DFT results

Q: What does r2SCAN give for BeMn2O8 in P-3m1?
A: The theoretical bandgap is 1.60 eV.

Q: What does HSE06 give for AgInTe2 in I-42m (under biaxial strain of +1% in the (110) plane)?
A: The theoretical bandgap is 1.67 eV.
Experimentally, unstrained AgInTe2 (chalcopyrite, I-42d) has a band gap of 0.96 eV.

Q: What does MGGAC give for CaO8Sn3Sr in Cm?
A: The theoretical bandgap is 3.53 eV.

Q: What does LDA give for HfTe in P63mc?
A: The theoretical bandgap is 0.00 eV.

Q: What does r2SCAN give for C4SiTaV2 in P3m1 (under biaxial strain of +2% in the (10-10) plane)?
A: The theoretical bandgap is 0.00 eV.

Q: What does HSE06 give for cubic BAs in F-43m (at 3 GPa)?
A: The theoretical bandgap is 1.84 eV.
In experiments on BAs (zincblende, F-43m) at ambient pressure, the band gap is 1.82 eV.

Task: estimate the HSE06 result for Y2Zn2Zr3 in R3m.
Answer: theoretical bandgap 0.00 eV

Q: What does r2SCAN+D3(BJ) give for PtS4Ti in P-3m1 (lattice fixed to that of TiPtSe4)?
A: The theoretical bandgap is 0.49 eV.

Q: What does PBEsol give for LaPSSc in R3m?
A: The theoretical bandgap is 0.00 eV.

Task: estimate the HSE06 result for Al3As4Ga2InSb2 in Cm.
Answer: theoretical bandgap 0.82 eV

Task: estimate the r2SCANh result for Br4Cl2InRbSn in C2 (under biaxial strain of -0.8% in the (001) plane).
Answer: theoretical bandgap 3.08 eV

Q: What does r2SCAN+D4 give for Al3Au4 in I4/mmm (sheared by +1.8% between the [110] and [001] axes)?
A: The theoretical bandgap is 0.00 eV.

Q: What does PBEsol+D3 give for CsKNa2Te2 in P4mm?
A: The theoretical bandgap is 1.80 eV.

Q: What does HSE06 give for BaO9Sr2Ti3 in P4/mmm (lattice fixed to that of BaSr2Hf3O9)?
A: The theoretical bandgap is 2.88 eV.

Q: What does mBJ give for Ag2HgI4 in I-42m?
A: The theoretical bandgap is 2.16 eV.
As measured, Ag2HgI4 (I-4) has a band gap of 2.45 eV (nanostructure, diffuse reflectance).

Q: What does TASK give for Bi4La4Pd3Pt in P-43m?
A: The theoretical bandgap is 0.21 eV.

Task: estimate the HSE06 result for CY2 electride in R-3m (sheared by +1.5% between the [11-20] and [1-100] axes).
Answer: theoretical bandgap 0.00 eV
As measured, unstrained CY2 (R-3m) has a band gap of 0 eV (metallic, no gap).

Q: What does HSE06 give for CSi7 in Amm2 (remark: doubtful)?
A: The theoretical bandgap is 0.20 eV.

Q: What does PBEsol give for Al2In3P2Sb3 in R3m (+3% biaxial strain in (0001), no Poisson relaxation)?
A: The theoretical bandgap is 0.00 eV.

Q: What does PBEsol+SOC give for BaNaSb in P4/nmm?
A: The theoretical bandgap is 0.23 eV.

Task: estimate the HISS result for Ag6In in C2/m (lattice fixed to that of Ag6Al).
Answer: theoretical bandgap 0.00 eV

Task: estimate the rev-vdW-DF2 result for SSeSr in Cmcm (lattice fixed to that of BaSeS).
Answer: theoretical bandgap 0.72 eV

Q: What does r2SCAN give for Sb2SnTe4 in R-3m (under biaxial strain of +1.2% in the (0001) plane)?
A: The theoretical bandgap is 0.36 eV.

Q: What does HSEsol give for AlPtY in P-62m?
A: The theoretical bandgap is 0.00 eV.

Task: estimate the BEEF-vdW result for Bi2GaInS2 in Cm (sheared by +1.12% between the [001] and [010] axes).
Answer: theoretical bandgap 0.50 eV

Task: estimate the HSEsol result for AsGeMgP in I212121 (lattice fixed to that of MgSnPAs).
Answer: theoretical bandgap 1.24 eV

Q: What does vdW-DF-C09 give for NaCuMgSnSe4 in I-4?
A: The theoretical bandgap is 0.38 eV.

Task: estimate the mBEEF result for CaH2 in Fm-3m.
Answer: theoretical bandgap 1.24 eV

Q: What does r2SCAN give for InRh in P213?
A: The theoretical bandgap is 0.00 eV.

Q: What does r2SCAN give for CdLiPTe4 in I-4 (-1.6% [110] uniaxial strain)?
A: The theoretical bandgap is 0.87 eV.

Q: What does GLLB-SC give for bromellite (BeO)?
A: The theoretical bandgap is 11.31 eV.
Experiment gives BeO (P63mc) a band gap of 10.6 eV.

Q: What does PBEsol+DMFT give for MgRh2Al in P4/mmm?
A: The theoretical bandgap is 0.00 eV.